First-principles data

- MoReSe4 (P-6m2): DFT (LDA) density of states within about 0.2 eV of the Fermi level 0.553 states/eV per atom
- orthorhombic titanium monosilicide (Cmmm), -2.4% strain along the [001] axis, no transverse cell relaxation: DFT (LDA) density of states within about 0.2 eV of the Fermi level 0.548 states/eV per atom, uniaxial stress, positive in tension -7.114 GPa
- cubic bismuth (Fm-3m): PBEsol+SOC density of states within about 0.2 eV of the Fermi level 0.652 states/eV per atom, mean Fermi velocity 11.39 10⁵ m/s
- monoclinic PtNi3Si4 (Pm), uniaxial strain ∥ [010]: -1.5%: DFT-PBE density of states within about 0.2 eV of the Fermi level 0.316 states/eV per atom, energy relative to the unstrained cell 0.885 meV/atom, uniaxial stress, positive in tension -1.461 GPa
- cubic strontium plumbate (Pm-3m): AM05 (remark: doubtful) density of states within about 0.2 eV of the Fermi level 0.115 states/eV per atom
- tetragonal VNb2GeSi5 (I4mm), under 3 GPa pressure: DFT-PBE density of states within about 0.2 eV of the Fermi level 0.345 states/eV per atom
- ZrW2N3 (I4/mmm), on the lattice of ZrTi2N3: DFT-PBE density of states within about 0.2 eV of the Fermi level 0.507 states/eV per atom
- tetragonal titanium digermanide (I4/mmm): DFT (LDA) density of states within about 0.2 eV of the Fermi level 0.609 states/eV per atom, mean Fermi velocity 4.582 10⁵ m/s
- cubic Al2Mo (Fm-3m): DFT-PBE density of states within about 0.2 eV of the Fermi level 0.964 states/eV per atom, mean Fermi velocity 3.883 10⁵ m/s, spin polarisation near the Fermi level -14.09 %
- trigonal Fe3Co2Pt (P-3m1): DFT-r2SCAN density of states within about 0.2 eV of the Fermi level 0.879 states/eV per atom, spin polarisation near the Fermi level -69.04 %, largest spin moment on one atom 3.130 μB
- Ag3AuCu2Sn2 (Amm2), at 15 GPa: DFT-PBE density of states within about 0.2 eV of the Fermi level 0.254 states/eV per atom
- BC8 tin: revTPSS density of states within about 0.2 eV of the Fermi level 0.311 states/eV per atom
- cubic CaFeH3 (Pm-3m): DFT-PBE (remark: doubtful) density of states within about 0.2 eV of the Fermi level 0.204 states/eV per atom, spin polarisation near the Fermi level 15.06 %
- tetragonal SrIn2Si2 (I4/mmm): r2SCAN+D4 density of states within about 0.2 eV of the Fermi level 0.384 states/eV per atom
- hexagonal Pd3Ni3GeSi2 (P-6), biaxially strained by +2.4% in the (0001) plane: DFT-r2SCAN density of states within about 0.2 eV of the Fermi level 0.229 states/eV per atom
- MgScPtSi (P63mc), -1.5% uniaxial strain along [1-100]: DFT-r2SCAN density of states within about 0.2 eV of the Fermi level 0.262 states/eV per atom
- monoclinic HfTiN2 (C2/m): DFT-r2SCAN density of states within about 0.2 eV of the Fermi level 0.312 states/eV per atom
- rhombohedral Hf2AuAl3 (R-3m), biaxially strained by -1.2% in the (11-20) plane: vdW-DF-cx density of states within about 0.2 eV of the Fermi level 0.697 states/eV per atom, energy relative to the unstrained cell 4.729 meV/atom, mean in-plane stress, positive in tension -3.798 GPa
- orthorhombic CoCuSi2 (Pmc2_1), under biaxial strain of +2.25% in the (001) plane, other dimensions fixed: DFT-PBEsol density of states within about 0.2 eV of the Fermi level 0.332 states/eV per atom, mean in-plane stress, positive in tension 7.032 GPa
- β-manganese monoboride, under 1.5 GPa pressure: DFT-PBEsol density of states within about 0.2 eV of the Fermi level 0.577 states/eV per atom, spin polarisation near the Fermi level 33.05 %, largest spin moment on one atom 1.727 μB
- orthorhombic In3N2As (Imm2): DFT-PBEsol density of states within about 0.2 eV of the Fermi level 0.098 states/eV per atom
- tetragonal CoPdGe (P4/nmm): DFT (LDA) density of states within about 0.2 eV of the Fermi level 1.034 states/eV per atom, spin polarisation near the Fermi level -45.04 %, largest spin moment on one atom 0.395 μB
- Mo (Im-3m), started as bcc: revTPSS density of states within about 0.2 eV of the Fermi level 0.602 states/eV per atom, mean Fermi velocity 7.951 10⁵ m/s
- CsMn2P2 (I4/mmm): DFT-r2SCAN density of states within about 0.2 eV of the Fermi level 0.589 states/eV per atom, spin polarisation near the Fermi level -18.06 %, largest spin moment on one atom 2.259 μB; vs observed: ordered moment 2.94 μB (for Mn, at 3.5 K, by neutron diffraction, on a powder)
- tetragonal Sr2TiMnO6 (P4/mmm): DFT-PBEsol (remark: not the ground state; doubtful) density of states within about 0.2 eV of the Fermi level 0.090 states/eV per atom, spin polarisation near the Fermi level 94.79 %
- monoclinic Nb2Mo2CN3 (P2/m), uniaxial strain ∥ [010]: +2%: DFT-PBE density of states within about 0.2 eV of the Fermi level 0.276 states/eV per atom, energy relative to the unstrained cell 6.221 meV/atom, uniaxial stress, positive in tension 9.620 GPa
- trigonal BAl2Sb2As (P3m1): MS2 density of states within about 0.2 eV of the Fermi level 0.083 states/eV per atom
- Ag (Fm-3m): SCAN (remark: doubtful) density of states within about 0.2 eV of the Fermi level 0.256 states/eV per atom, mean Fermi velocity 14.71 10⁵ m/s, energy relative to the P63/mmc structure 2.84 meV/atom
- Mo2ReS3Se3, atomically thin sheet, +1% in-plane biaxial strain: PW91 density of states within about 0.2 eV of the Fermi level 0.413 states/eV per atom
- orthorhombic BaMn2O3 (Cmmm): DFT-PBEsol density of states within about 0.2 eV of the Fermi level 0.365 states/eV per atom, spin polarisation near the Fermi level -29.23 %, largest spin moment on one atom 3.355 μB; vs observed: BaMn2O3 (monoclinic low-temperature antiferromagnetic phase, C2/m): ordered moment 4.7 μB (for Mn, neutron powder diffraction)
- trigonal MoRu2Ir2Al4 (P3m1), uniaxial strain ∥ [0001]: +1.5%: DFT-PBEsol density of states within about 0.2 eV of the Fermi level 0.714 states/eV per atom, energy relative to the unstrained cell 0.964 meV/atom, uniaxial stress, positive in tension 1.447 GPa
- rhombohedral Sn3SiGe4 (R3): DFT-PBE density of states within about 0.2 eV of the Fermi level 0.364 states/eV per atom